compound; space group; system; functional; remark; result; lab value
Sb4SeTe5; No. 10; freestanding sheet, 1 layer thick; PBE+D3(BJ); -; cleavage energy 0.45 J m⁻²; -
Ge4HfSi2Ta2; No. 3; -; rev-vdW-DF2; -; atomic volume 16.4 Å^3/atom; -
monoclinic HfO2; No. 14; -; PET-OMAD-S (machine-learned potential); -; atomic volume 11.3 Å^3/atom; volume = 11.53 Å³/atom (diffraction)
InSb3Se3Te3; -; sheet; HSE06@PBE; doubtful; conduction band minimum below the vacuum level 4.58 eV; -